Relaxed structures from a DFT study of Ag on Si's site in Si2CN4 (Aea2)

They can include metastable forms and reference structures, such as a clean host or a free molecule. Learned potentials proposed many of the starting structures, and made any amorphous part.

A periodic cell (AgC24N96Si47, atomic moments summing to 0.7 μB), relaxed in r2SCAN with forces of up to 0.13 eV/Å left:
168
Lattice="0 -13.9259 0 0 0 -14.5487 10.9346 -6.963 -7.2743" pbc="T T T"
N 10.864 -8.217 -21.52
N 10.216 -16.965 -21.083
C 10.792 -7.121 -20.993
N 10.76 -19.96 -20.43
Si 7.641 -18.096 -19.404
Si 10.397 -16.784 -19.402
Si 8.739 -9.794 -19.399
C 8.134 -6.988 -19.153
N 10.69 -15.143 -19.071
C 10.901 -13.958 -19.125
N 8.405 -8.164 -19.136
N 7.843 -5.822 -19.114
N 7.515 -10.755 -18.654
N 10.254 -10.161 -18.658
N 8.894 -17.192 -18.639
Si 8.724 -16.777 -16.983
Si 7.68 -11.123 -16.981
Si 4.949 -9.776 -16.98
Si 10.406 -9.779 -16.984
Si 5.987 -4.138 -16.981
C 10.932 -20.881 -16.758
C 8.191 -13.949 -16.764
N 8.335 -15.145 -16.75
N 8.043 -12.751 -16.722
N 5.306 -8.152 -16.685
N 10.768 -8.151 -16.733
C 5.451 -6.955 -16.73
N 5.59 -5.759 -16.71
N 7.5 -17.726 -16.222
N 10.244 -17.102 -16.23
N 6.163 -10.756 -16.233
N 3.438 -10.158 -16.243
N 8.892 -10.149 -16.232
N 4.769 -3.176 -16.225
Si 10.398 -16.741 -14.557
Ag 0.334 -11.674 -14.626
Si 6.01 -11.124 -14.558
Si 3.26 -9.839 -14.565
Si 8.733 -9.78 -14.559
Si 2.199 -4.211 -14.557
Si 7.661 -18.073 -14.549
Si 4.918 -16.757 -14.549
N 5.252 -15.124 -14.266
N 10.759 -15.112 -14.294
C 5.439 -13.934 -14.303
C 10.922 -13.918 -14.32
N 5.622 -12.741 -14.278
N 2.768 -8.252 -14.264
N 8.344 -8.16 -14.294
C 2.668 -7.048 -14.318
C 8.188 -6.965 -14.314
N 2.564 -5.847 -14.308
N 8.03 -5.771 -14.272
N 6.145 -17.71 -13.802
N 8.88 -17.101 -13.811
N 2.269 -10.998 -13.786
N 7.518 -10.751 -13.803
N 4.796 -10.137 -13.81
N 10.248 -10.129 -13.807
N 0.68 -3.865 -13.807
N 3.412 -3.24 -13.804
Si 8.721 -16.734 -12.137
Si 2.233 -11.164 -12.077
Si 7.68 -11.097 -12.122
Si 4.933 -9.777 -12.122
Si 10.407 -9.764 -12.134
Si 0.53 -4.184 -12.12
Si 5.992 -4.138 -12.126
Si 3.248 -2.841 -12.137
C 10.92 -20.868 -11.892
N 2.844 -15.139 -11.94
N 8.326 -15.114 -11.875
C 8.186 -13.918 -11.895
N 8.042 -12.721 -11.854
N 5.302 -8.148 -11.893
N 10.771 -8.139 -11.863
C 5.458 -6.954 -11.903
N 5.612 -5.759 -11.854
C 2.737 -13.945 -11.818
N 0.163 -5.805 -11.833
N 2.636 -12.754 -11.636
N 7.508 -17.708 -11.384
N 10.244 -17.059 -11.398
N 0.72 -10.725 -11.376
N 6.163 -10.736 -11.381
N 3.431 -10.135 -11.364
N 8.899 -10.127 -11.375
N 2.044 -3.812 -11.377
N 4.769 -3.168 -11.384
Si 7.661 -18.056 -9.707
Si 4.926 -16.728 -9.709
Si 10.393 -16.721 -9.707
Si 0.537 -11.099 -9.706
Si 6.007 -11.093 -9.704
Si 3.272 -9.774 -9.694
Si 8.741 -9.762 -9.698
Si 2.202 -4.144 -9.695
N 5.291 -15.101 -9.454
C 5.467 -13.909 -9.472
C 10.889 -13.904 -9.461
C 2.743 -6.956 -9.451
C 8.198 -6.947 -9.459
N 10.739 -15.096 -9.422
N 0.157 -12.725 -9.44
N 5.645 -12.718 -9.43
N 2.902 -8.149 -9.429
N 8.355 -8.141 -9.437
N 2.585 -5.761 -9.41
N 8.047 -5.751 -9.415
N 6.142 -17.699 -8.961
N 8.874 -17.087 -8.965
N 7.525 -10.735 -8.955
N 4.792 -10.126 -8.952
N 10.263 -10.117 -8.953
N 0.687 -3.779 -8.955
N 3.414 -3.163 -8.957
N 2.047 -10.736 -8.948
Si 8.705 -16.738 -7.284
Si 2.199 -11.094 -7.275
Si 7.669 -11.1 -7.281
Si 4.939 -9.769 -7.279
Si 10.415 -9.824 -7.269
Si 0.529 -4.139 -7.281
Si 5.98 -4.135 -7.285
Si 3.255 -2.804 -7.28
C 8.153 -13.925 -7.05
N 2.872 -15.109 -7.007
N 8.239 -15.127 -7.037
C 2.724 -13.913 -7.037
N 2.575 -12.718 -7.004
N 8.041 -12.726 -7.007
N 5.311 -8.147 -7
C 5.444 -6.95 -7.047
N 0.149 -5.761 -7.013
N 5.573 -5.753 -7.035
N 7.501 -17.737 -6.536
N 0.685 -10.734 -6.525
N 6.159 -10.736 -6.533
N 8.895 -10.151 -6.527
N 3.423 -10.125 -6.535
N 2.044 -3.782 -6.531
N 4.771 -3.157 -6.531
Si 4.921 -16.727 -4.854
Si 5.999 -11.095 -4.859
Si 3.275 -9.769 -4.861
Si 2.197 -4.138 -4.856
Si 0.527 -11.088 -4.846
N 5.264 -15.097 -4.579
C 5.437 -13.906 -4.614
N 0.13 -12.71 -4.585
N 5.603 -12.712 -4.588
N 2.871 -8.155 -4.574
C 2.715 -6.96 -4.61
N 2.555 -5.766 -4.584
N 6.141 -17.679 -4.101
N 2.077 -10.776 -4.134
N 4.795 -10.112 -4.111
N 0.686 -3.77 -4.106
N 3.411 -3.174 -4.1
Si 2.219 -11.117 -2.45
Si 0.527 -4.141 -2.436
Si 3.252 -2.834 -2.422
C 2.703 -13.949 -2.171
N 0.097 -5.743 -2.164
N 2.842 -15.145 -2.14
N 2.543 -12.754 -2.131
N 0.686 -10.762 -1.827
N 2.048 -3.826 -1.68

A periodic cell (AgC24N96Si47, charge +2, atomic moments summing to 0.7 μB), relaxed in r2SCAN with forces of up to 0.14 eV/Å left:
168
Lattice="0 -13.9259 0 0 0 -14.5487 10.9346 -6.963 -7.2743" pbc="T T T"
N 10.694 -8.352 -21.497
N 10.318 -17.136 -21.319
Si 7.693 -18.13 -19.468
Si 10.525 -16.853 -19.479
N 10.927 -15.232 -19.403
Si 8.719 -9.873 -19.373
N 8.388 -8.224 -19.21
C 8.204 -7.033 -19.237
N 8.03 -5.838 -19.226
N 8.989 -17.195 -18.78
N 10.247 -10.245 -18.658
N 7.481 -10.779 -18.6
Si 8.79 -16.737 -17.096
N 8.455 -15.087 -16.991
Si 10.4 -9.804 -16.994
Si 6.017 -4.084 -17.027
Si 7.643 -11.116 -16.92
Si 4.917 -9.715 -16.922
C 8.202 -13.92 -16.819
N 10.764 -8.162 -16.832
C 5.421 -6.892 -16.715
N 5.62 -5.704 -16.747
N 7.95 -12.756 -16.61
N 5.209 -8.079 -16.622
N 7.544 -17.647 -16.309
N 10.278 -17.091 -16.287
N 4.811 -3.073 -16.28
N 6.141 -10.675 -16.17
N 8.893 -10.148 -16.218
N 3.393 -10.106 -16.146
N 0.408 -10.561 -14.763
Si 7.675 -18.005 -14.627
Si 10.415 -16.695 -14.605
Si 4.929 -16.647 -14.597
Si 8.75 -9.725 -14.553
Si 2.254 -4.142 -14.597
Si 6.031 -11.026 -14.49
Si 3.337 -9.727 -14.465
N 10.792 -15.068 -14.388
C 8.186 -6.902 -14.366
N 2.669 -5.783 -14.439
N 5.196 -15.002 -14.322
C 5.4 -13.814 -14.281
N 8.375 -8.092 -14.337
C 2.701 -6.981 -14.33
N 7.991 -5.711 -14.337
Ag 1.429 -12.69 -14.187
N 5.57 -12.622 -14.181
N 2.713 -8.187 -14.173
C 0.288 -0.361 -14.122
N 6.167 -17.594 -13.872
N 8.891 -17.045 -13.868
N 7.552 -10.695 -13.767
N 10.269 -10.064 -13.804
N 0.716 -3.911 -13.811
N 3.426 -3.148 -13.825
N 4.879 -9.961 -13.74
N 2.518 -10.982 -13.64
Si 8.678 -16.685 -12.206
Si 5.972 -4.061 -12.209
Si 7.695 -11.053 -12.092
Si 10.41 -9.703 -12.132
Si 0.559 -4.232 -12.113
Si 3.253 -2.794 -12.145
Si 4.998 -9.661 -12.033
C 0.106 -7.07 -12.015
N 5.531 -5.669 -11.984
C 10.894 -20.801 -11.858
N 2.818 -15.098 -11.888
N 8.263 -15.076 -11.931
C 8.168 -13.873 -11.902
Si 2.4 -11.136 -11.938
N 10.766 -8.071 -11.862
C 5.466 -6.865 -11.883
N 0.229 -5.881 -11.868
N 8.073 -12.677 -11.804
C 2.828 -13.911 -11.691
N 5.395 -8.059 -11.719
N 7.495 -17.696 -11.458
N 2.811 -12.718 -11.464
N 10.198 -16.995 -11.412
N 0.781 -10.828 -11.414
N 8.909 -10.077 -11.35
N 2.061 -3.799 -11.393
N 4.785 -3.087 -11.42
N 6.182 -10.69 -11.335
N 3.49 -10.013 -11.263
Si 7.613 -18.089 -9.795
Si 10.222 -16.554 -9.78
Si 4.941 -16.702 -9.735
Si 0.566 -11.133 -9.701
Si 5.988 -11.077 -9.668
Si 8.727 -9.77 -9.669
Si 2.216 -4.113 -9.701
Si 3.292 -9.709 -9.588
C 5.485 -13.902 -9.454
C 8.238 -6.953 -9.46
N 8.077 -5.757 -9.513
C 0.003 -0.009 -9.505
N 5.374 -15.104 -9.409
N 10.598 -14.982 -9.413
N 0.174 -12.743 -9.405
N 5.608 -12.704 -9.435
C 2.759 -6.917 -9.363
N 2.608 -5.725 -9.418
N 8.423 -8.138 -9.338
N 2.909 -8.108 -9.245
N 6.119 -17.747 -9.018
N 8.772 -17.038 -9.044
N 0.697 -3.771 -8.956
N 3.423 -3.112 -8.991
N 2.058 -10.73 -8.923
N 7.505 -10.732 -8.915
N 10.241 -10.196 -8.939
N 4.796 -10.114 -8.864
Si 8.637 -16.725 -7.382
Si 7.585 -11.157 -7.255
Si 10.352 -10.042 -7.256
Si 5.99 -4.18 -7.34
Si 0.539 -4.101 -7.272
Si 3.289 -2.78 -7.308
Si 2.186 -11.092 -7.237
Si 4.912 -9.775 -7.188
N 7.867 -12.814 -7.067
C 0 -6.909 -7.067
N 5.644 -5.793 -7.056
N 2.953 -15.084 -7.005
C 8.15 -13.974 -7.02
C 2.736 -13.899 -7.008
C 5.459 -6.981 -6.989
N 0.139 -5.715 -6.961
N 8.444 -15.145 -6.913
N 2.519 -12.715 -6.942
N 5.279 -8.164 -6.856
N 7.542 -17.766 -6.604
N 2.071 -3.747 -6.556
N 4.81 -3.181 -6.58
N 6.119 -10.758 -6.458
N 0.667 -10.695 -6.51
N 8.871 -10.321 -6.484
N 3.388 -10.132 -6.452
Si 4.984 -16.721 -4.913
Si 2.231 -4.084 -4.882
Si 5.948 -11.102 -4.779
Si 0.487 -11.037 -4.836
Si 3.222 -9.725 -4.788
N 5.384 -15.104 -4.66
C 5.449 -13.903 -4.606
C 2.718 -6.906 -4.593
N 2.589 -5.708 -4.59
N 5.509 -12.703 -4.49
N 0.086 -12.638 -4.503
N 2.842 -8.104 -4.528
N 6.202 -17.695 -4.163
N 0.719 -3.69 -4.122
N 3.463 -3.122 -4.148
N 1.962 -10.655 -3.992
N 4.741 -10.095 -4.04
Si 0.592 -4.06 -2.463
Si 3.304 -2.727 -2.488
N 2.922 -14.985 -2.309
Si 2.15 -11.017 -2.333
C 2.611 -13.833 -2.213
C 0.002 -6.859 -2.205
N 0.341 -5.714 -2.197
N 2.255 -12.677 -2.014
N 2.079 -3.658 -1.694
N 0.531 -10.481 -1.52

A periodic cell (AgC12N48Si23, charge -1), relaxed in r2SCAN with forces of up to 0.22 eV/Å left:
84
Lattice="10.9346 0 0 5.4673 -6.963 -7.2743 5.4673 6.963 -7.2743" pbc="T T T"
C 16.369 0.029 -14.356
C 10.881 -0.142 -13.726
N 10.842 0.951 -13.186
N 13.757 -1.186 -11.986
N 19.385 -1.209 -11.861
C 19.108 -0.034 -11.893
N 18.796 1.128 -11.863
C 13.678 0.008 -11.814
N 13.589 1.19 -11.581
Si 11.532 2.837 -9.75
Si 7.713 -4.161 -9.729
Si 13.203 -4.116 -9.724
Si 10.454 -2.819 -9.728
Si 15.902 -2.763 -9.715
Si 16.969 2.865 -9.733
Si 8.782 4.099 -9.733
Si 14.254 4.171 -9.724
N 10.794 -1.177 -9.502
N 16.24 -1.127 -9.456
C 10.978 0.016 -9.514
C 16.387 0.066 -9.493
N 11.153 1.208 -9.457
N 16.52 1.264 -9.469
N 17.124 -3.77 -9.113
N 11.682 -3.778 -8.985
N 8.954 -3.225 -8.987
N 14.383 -3.122 -8.983
N 7.559 3.151 -8.971
N 13.037 3.199 -8.97
N 10.301 3.782 -8.978
N 15.78 3.857 -8.964
Ag 5.868 -4.707 -7.385
Si 11.515 -4.122 -7.303
Si 8.766 -2.92 -7.292
Si 14.218 -2.773 -7.291
Si 7.721 2.742 -7.307
Si 13.179 2.843 -7.294
Si 15.95 4.123 -7.277
Si 10.423 4.152 -7.307
N 11.073 -5.741 -7.064
N 13.601 -1.189 -7.123
C 8.204 -0.094 -7.094
C 13.578 0.014 -7.09
N 8.12 1.114 -7.085
N 8.284 -1.297 -7.048
N 13.533 1.219 -6.996
N 5.471 5.715 -6.963
N 10.719 5.799 -7.045
N 13.038 -3.825 -6.561
N 10.347 -3.091 -6.568
N 15.705 -2.979 -6.554
N 6.197 3.075 -6.557
N 8.92 3.74 -6.553
N 14.416 3.793 -6.555
N 7.8 -4.062 -6.534
N 11.672 3.24 -6.545
Si 7.747 -4.193 -4.863
Si 13.163 -4.175 -4.883
Si 4.964 -2.839 -4.896
Si 10.446 -2.764 -4.88
Si 6.059 2.772 -4.866
Si 11.501 2.876 -4.866
Si 14.269 4.132 -4.88
Si 8.763 4.167 -4.888
N 10.787 -1.13 -4.588
C 10.927 0.066 -4.639
N 11.048 1.266 -4.627
N 5.212 -1.195 -4.486
C 5.471 -0.023 -4.544
N 5.714 1.162 -4.521
N 6.238 -3.727 -4.134
N 11.675 -3.71 -4.125
N 3.482 -3.298 -4.103
N 8.95 -3.158 -4.118
N 13.056 3.146 -4.147
N 7.576 3.159 -4.135
N 4.85 3.771 -4.135
N 10.3 3.889 -4.145
N 2.91 -1.229 -2.263
N 8.37 -1.169 -2.184
C 2.724 -0.039 -2.235
C 8.263 0.031 -2.195
N 2.509 1.147 -2.147
N 8.157 1.233 -2.138

A periodic cell (AgC24N96Si47, charge -1), relaxed in r2SCAN with forces of up to 0.18 eV/Å left:
168
Lattice="0 -13.9259 0 0 0 -14.5487 10.9346 -6.963 -7.2743" pbc="T T T"
N 10.898 -8.227 -21.523
N 10.155 -16.949 -21.071
C 10.849 -7.137 -20.973
N 10.831 -19.984 -20.404
Si 7.638 -18.092 -19.405
Si 10.378 -16.778 -19.421
Si 8.749 -9.786 -19.401
C 8.136 -6.984 -19.153
C 10.883 -13.96 -19.084
N 8.405 -8.161 -19.132
N 7.84 -5.82 -19.113
N 10.657 -15.138 -19.021
N 7.527 -10.754 -18.656
N 10.262 -10.158 -18.661
N 8.882 -17.197 -18.622
Si 8.722 -16.776 -16.976
Si 7.686 -11.118 -16.982
Si 4.946 -9.786 -16.967
Si 10.414 -9.774 -16.99
Si 5.981 -4.138 -16.972
C 10.933 -20.875 -16.758
C 8.191 -13.946 -16.759
N 8.321 -15.144 -16.738
N 8.056 -12.746 -16.721
N 5.316 -8.157 -16.699
N 10.779 -8.147 -16.739
C 5.452 -6.96 -16.736
N 5.584 -5.761 -16.713
N 7.495 -17.725 -16.215
N 10.24 -17.108 -16.222
N 6.177 -10.752 -16.23
N 3.446 -10.177 -16.23
N 8.902 -10.145 -16.233
N 4.769 -3.165 -16.222
Si 10.388 -16.738 -14.554
Ag 0.347 -11.708 -14.638
Si 8.742 -9.776 -14.559
Si 2.207 -4.232 -14.551
Si 7.648 -18.066 -14.542
Si 4.907 -16.74 -14.545
Si 6.021 -11.096 -14.547
Si 3.257 -9.891 -14.533
N 5.239 -15.103 -14.272
N 10.736 -15.103 -14.296
C 5.439 -13.913 -14.303
C 10.906 -13.911 -14.318
N 5.643 -12.724 -14.275
N 2.79 -8.265 -14.275
N 8.347 -8.154 -14.305
C 2.699 -7.064 -14.322
C 8.178 -6.96 -14.312
N 2.609 -5.855 -14.314
N 8.007 -5.768 -14.258
N 6.138 -17.692 -13.796
N 8.873 -17.102 -13.805
N 2.283 -11.028 -13.783
N 7.545 -10.758 -13.804
N 4.844 -10.079 -13.82
N 10.257 -10.111 -13.803
N 0.68 -3.889 -13.806
N 3.403 -3.224 -13.803
Si 8.718 -16.729 -12.132
Si 2.223 -11.174 -12.116
Si 7.684 -11.088 -12.121
Si 4.935 -9.766 -12.132
Si 10.409 -9.752 -12.126
Si 0.532 -4.201 -12.117
Si 5.979 -4.124 -12.122
Si 3.236 -2.822 -12.137
C 10.923 -20.855 -11.894
N 2.822 -15.135 -11.901
N 8.309 -15.106 -11.894
C 8.184 -13.908 -11.89
N 10.784 -8.127 -11.863
C 5.448 -6.941 -11.872
C 2.712 -13.939 -11.766
N 8.054 -12.71 -11.827
N 5.295 -8.135 -11.837
N 0.163 -5.806 -11.791
N 5.599 -5.744 -11.842
N 2.603 -12.754 -11.562
N 7.499 -17.697 -11.379
N 10.234 -17.053 -11.383
N 0.714 -10.71 -11.379
N 6.169 -10.723 -11.38
N 3.438 -10.151 -11.372
N 8.896 -10.11 -11.375
N 2.046 -3.814 -11.375
N 4.761 -3.149 -11.383
Si 7.646 -18.044 -9.699
Si 4.912 -16.718 -9.708
Si 10.377 -16.726 -9.681
Si 0.535 -11.092 -9.721
Si 6.011 -11.082 -9.707
Si 3.268 -9.78 -9.71
Si 8.745 -9.756 -9.695
Si 2.2 -4.146 -9.696
C 5.462 -13.9 -9.47
C 10.884 -13.904 -9.458
C 8.191 -6.939 -9.459
N 5.266 -15.089 -9.448
N 10.716 -15.092 -9.42
N 0.146 -12.718 -9.427
N 5.662 -12.712 -9.43
N 2.901 -8.149 -9.437
N 8.358 -8.133 -9.435
C 2.743 -6.955 -9.45
N 2.588 -5.76 -9.394
N 8.021 -5.747 -9.423
N 6.125 -17.687 -8.959
N 8.849 -17.079 -8.96
N 7.524 -10.723 -8.951
N 4.787 -10.127 -8.951
N 3.402 -3.154 -8.953
N 2.043 -10.73 -8.946
N 10.261 -10.114 -8.948
N 0.687 -3.777 -8.949
Si 8.68 -16.718 -7.27
Si 2.194 -11.084 -7.274
Si 7.676 -11.096 -7.278
Si 4.94 -9.769 -7.279
Si 10.431 -9.819 -7.261
Si 0.527 -4.134 -7.275
Si 5.963 -4.128 -7.283
Si 3.245 -2.799 -7.277
N 8.105 -15.12 -7.101
C 8.088 -13.917 -7.078
C 5.422 -6.945 -7.055
N 5.528 -5.745 -7.054
N 2.848 -15.106 -7.009
C 2.706 -13.908 -7.038
N 2.56 -12.713 -7.003
N 8.049 -12.71 -6.999
N 5.307 -8.145 -6.998
N 0.135 -5.753 -7.005
N 7.475 -17.74 -6.533
N 0.684 -10.715 -6.519
N 6.162 -10.729 -6.528
N 3.428 -10.13 -6.529
N 8.898 -10.139 -6.528
N 2.043 -3.784 -6.527
N 4.761 -3.143 -6.527
Si 6.008 -11.092 -4.854
Si 3.278 -9.774 -4.853
Si 2.192 -4.14 -4.851
Si 4.919 -16.728 -4.846
Si 0.524 -11.069 -4.838
N 5.259 -15.096 -4.574
C 5.442 -13.906 -4.616
N 0.121 -12.695 -4.593
N 5.615 -12.713 -4.596
N 2.886 -8.154 -4.581
C 2.723 -6.96 -4.614
N 2.554 -5.767 -4.588
N 6.136 -17.681 -4.092
N 2.072 -10.763 -4.127
N 4.798 -10.116 -4.106
N 0.683 -3.766 -4.103
N 3.409 -3.18 -4.098
Si 2.21 -11.109 -2.437
Si 0.525 -4.14 -2.428
Si 3.247 -2.833 -2.418
N 2.857 -15.142 -2.152
C 2.703 -13.946 -2.19
N 2.536 -12.754 -2.171
N 0.105 -5.744 -2.167
N 0.679 -10.757 -1.815
N 2.048 -3.827 -1.675

A periodic cell (AgC12N48Si23, charge -2, atomic moments summing to 0.8 μB), relaxed in r2SCAN with forces of up to 0.25 eV/Å left:
84
Lattice="10.9346 0 0 5.4673 -6.963 -7.2743 5.4673 6.963 -7.2743" pbc="T T T"
C 16.429 0.046 -14.339
N 19.323 -1.186 -11.944
N 13.93 -1.119 -11.861
C 19.158 0.009 -11.909
C 13.67 0.061 -11.826
N 18.97 1.194 -11.795
N 13.41 1.234 -11.724
Si 7.753 -4.218 -9.766
Si 13.184 -4.133 -9.715
Si 15.976 -2.965 -9.675
Si 10.435 -2.791 -9.716
Si 16.963 2.722 -9.709
Si 11.486 2.88 -9.721
Si 8.719 4.121 -9.658
Si 14.265 4.149 -9.689
N 10.753 -1.143 -9.488
C 16.49 -0.12 -9.454
C 10.937 0.049 -9.503
N 16.594 1.089 -9.465
N 11.11 1.243 -9.464
N 16.383 -1.318 -9.39
N 17.137 -4.064 -9.199
N 11.68 -3.723 -8.956
N 8.933 -3.198 -8.982
N 13.003 3.218 -8.961
N 15.761 3.7 -8.953
N 14.431 -3.253 -8.945
N 7.542 3.083 -8.938
N 10.26 3.809 -8.936
N 13.491 -1.188 -7.364
Si 11.517 -4.087 -7.277
Si 8.756 -2.857 -7.297
Si 14.232 -2.75 -7.282
Si 7.728 2.789 -7.253
Si 13.163 2.831 -7.29
Si 15.945 4.105 -7.288
Si 10.435 4.179 -7.272
N 15.255 -6.068 -7.174
C 13.516 0.006 -7.211
Ag 5.895 -4.702 -7.138
N 8.392 -1.199 -7.1
C 15.807 6.786 -7.103
N 11.102 -5.72 -7.047
C 8.279 -0.006 -7.04
N 13.521 1.205 -7.024
N 5.445 5.691 -6.955
N 10.818 5.81 -7.027
N 8.184 1.197 -6.92
N 14.409 3.772 -6.566
N 7.675 -3.843 -6.505
N 13.022 -3.761 -6.519
N 10.314 -3.105 -6.54
N 15.666 -2.763 -6.46
N 6.203 3.11 -6.531
N 11.659 3.217 -6.531
N 8.912 3.831 -6.53
Si 7.67 -4.083 -4.858
Si 13.176 -4.136 -4.852
Si 14.267 4.154 -4.901
Si 10.443 -2.815 -4.845
Si 4.901 -2.689 -4.827
Si 6.059 2.84 -4.847
Si 11.525 2.836 -4.848
Si 8.791 4.207 -4.848
N 11.13 1.193 -4.68
C 10.992 -0.002 -4.632
N 5.694 1.228 -4.553
N 10.854 -1.199 -4.534
C 5.449 0.056 -4.416
N 5.201 -1.108 -4.207
N 13.086 3.151 -4.181
N 11.639 -3.825 -4.104
N 6.16 -3.674 -4.104
N 8.926 -3.152 -4.089
N 7.563 3.247 -4.108
N 4.841 3.823 -4.124
N 10.297 3.808 -4.127
N 3.418 -3.179 -4.045
N 2.895 1.148 -2.354
N 7.924 1.151 -2.34
C 2.84 -0.048 -2.222
C 8.232 -0.006 -2.224
N 8.515 -1.176 -2.087
N 2.792 -1.246 -2.04

A periodic cell (AgC24N96Si47, charge -2, atomic moments summing to 0.8 μB), relaxed in r2SCAN:
168
Lattice="0 -13.9259 0 0 0 -14.5487 10.9346 -6.963 -7.2743" pbc="T T T"
N 10.874 -8.26 -21.498
N 10.143 -16.714 -21.008
Si 7.658 -18.057 -19.38
Si 10.334 -16.632 -19.382
Si 8.747 -9.764 -19.431
N 8.355 -8.142 -19.195
C 8.166 -6.949 -19.164
N 7.953 -5.769 -19.049
C 10.885 -13.889 -18.949
N 10.649 -15.056 -18.759
N 7.536 -10.736 -18.662
N 10.255 -10.114 -18.66
N 8.848 -17.108 -18.586
Si 7.694 -11.1 -16.989
Si 4.94 -9.795 -16.988
Si 10.407 -9.741 -16.989
Si 5.976 -4.149 -16.959
Si 8.697 -16.742 -16.936
C 10.926 -20.841 -16.76
C 8.189 -13.928 -16.709
N 8.106 -12.723 -16.74
N 5.331 -8.168 -16.726
N 10.768 -8.113 -16.723
C 5.46 -6.97 -16.737
N 5.589 -5.772 -16.686
N 8.266 -15.128 -16.611
N 3.432 -10.167 -16.26
N 7.486 -17.726 -16.196
N 10.225 -17.083 -16.203
N 6.175 -10.756 -16.243
N 8.898 -10.115 -16.23
N 4.758 -3.179 -16.214
Si 6.014 -11.09 -14.56
Si 3.257 -9.833 -14.575
Si 8.744 -9.768 -14.551
Si 7.645 -18.06 -14.524
Si 4.912 -16.729 -14.545
Si 10.389 -16.737 -14.533
Si 2.214 -4.19 -14.535
Ag 0.399 -11.702 -14.413
N 5.292 -15.103 -14.282
N 10.752 -15.102 -14.268
C 5.463 -13.91 -14.316
C 10.921 -13.911 -14.315
N 5.642 -12.719 -14.288
N 2.922 -8.178 -14.345
N 8.36 -8.146 -14.271
C 2.784 -6.986 -14.325
C 8.187 -6.953 -14.284
N 2.671 -5.783 -14.241
N 8.012 -5.761 -14.236
N 6.13 -17.692 -13.787
N 8.869 -17.091 -13.79
N 2.179 -10.818 -13.783
N 7.537 -10.751 -13.812
N 4.827 -10.091 -13.832
N 10.255 -10.125 -13.795
N 0.69 -3.877 -13.802
N 3.398 -3.158 -13.797
Si 8.735 -16.743 -12.106
Si 2.174 -11.057 -12.138
Si 7.678 -11.095 -12.13
Si 4.932 -9.765 -12.148
Si 10.422 -9.792 -12.109
Si 0.536 -4.145 -12.116
Si 5.978 -4.12 -12.114
Si 3.25 -2.769 -12.125
N 8.367 -15.107 -11.855
C 8.207 -13.915 -11.88
N 8.046 -12.719 -11.851
N 5.317 -8.139 -11.855
C 5.449 -6.941 -11.891
N 5.58 -5.743 -11.868
N 2.901 -15.074 -11.846
C 2.687 -13.882 -11.827
N 10.839 -8.184 -11.828
N 0.186 -5.747 -11.781
N 2.472 -12.701 -11.731
N 7.491 -17.687 -11.37
N 10.242 -17.12 -11.392
N 0.663 -10.653 -11.383
N 6.16 -10.729 -11.395
N 3.432 -10.12 -11.37
N 8.895 -10.129 -11.38
N 2.044 -3.744 -11.371
N 4.764 -3.15 -11.369
Si 7.659 -18.092 -9.697
Si 10.448 -16.906 -9.666
Si 4.931 -16.728 -9.693
Si 6.006 -11.089 -9.72
Si 0.517 -11.046 -9.724
Si 3.276 -9.757 -9.708
Si 8.763 -9.799 -9.693
Si 2.197 -4.115 -9.703
N 7.86 -5.843 -9.597
C 5.448 -13.905 -9.478
N 0.148 -12.684 -9.457
N 5.632 -12.713 -9.452
C 8.174 -7 -9.5
C 2.744 -6.936 -9.462
N 10.83 -15.25 -9.402
N 5.255 -15.092 -9.445
N 8.458 -8.17 -9.383
N 2.945 -8.123 -9.412
N 2.546 -5.747 -9.448
N 2.036 -10.7 -8.96
N 7.515 -10.746 -8.966
N 10.253 -10.246 -8.953
N 4.794 -10.123 -8.966
N 0.687 -3.745 -8.951
N 6.149 -17.685 -8.94
N 8.906 -17.205 -8.938
N 3.419 -3.167 -8.94
N 7.982 -15.132 -7.364
Si 8.711 -16.699 -7.276
Si 2.198 -11.073 -7.291
Si 7.678 -11.127 -7.29
Si 4.959 -9.762 -7.294
Si 10.433 -9.84 -7.281
Si 0.529 -4.126 -7.281
Si 5.997 -4.113 -7.258
Si 3.258 -2.798 -7.267
N 9.742 -20.023 -7.155
C 8.019 -13.942 -7.202
C 2.725 -13.901 -7.062
N 2.581 -12.705 -7.053
C 10.295 -7.166 -7.089
C 5.467 -6.939 -7.054
N 2.869 -15.099 -7.016
N 8.034 -12.744 -7.003
N 5.339 -8.139 -7.027
N 0.155 -5.753 -7.029
N 5.584 -5.741 -7.023
N 3.438 -10.114 -6.562
N 7.489 -17.691 -6.497
N 0.688 -10.729 -6.53
N 6.166 -10.738 -6.542
N 8.899 -10.177 -6.541
N 2.04 -3.772 -6.524
N 4.765 -3.151 -6.51
Si 6.025 -11.098 -4.867
Si 3.291 -9.787 -4.88
Si 2.202 -4.153 -4.852
Si 4.919 -16.734 -4.827
Si 0.549 -11.105 -4.845
N 0.186 -12.755 -4.672
C 0.042 -13.947 -4.634
C 5.467 -13.915 -4.609
N 5.656 -12.726 -4.61
N 2.919 -8.16 -4.605
C 2.765 -6.967 -4.637
N 2.618 -5.77 -4.615
N 5.274 -15.105 -4.546
N 2.104 -10.783 -4.176
N 6.127 -17.705 -4.082
N 4.808 -10.131 -4.125
N 0.678 -3.847 -4.102
N 3.397 -3.17 -4.091
Si 2.241 -11.179 -2.484
N 2.847 -12.775 -2.355
Si 0.53 -4.256 -2.425
Si 3.228 -2.848 -2.405
C 2.816 -13.972 -2.244
C 0.039 -7.095 -2.182
N 0.185 -5.889 -2.193
N 2.807 -15.174 -2.089
N 0.697 -11.013 -1.911
N 2.045 -3.87 -1.675
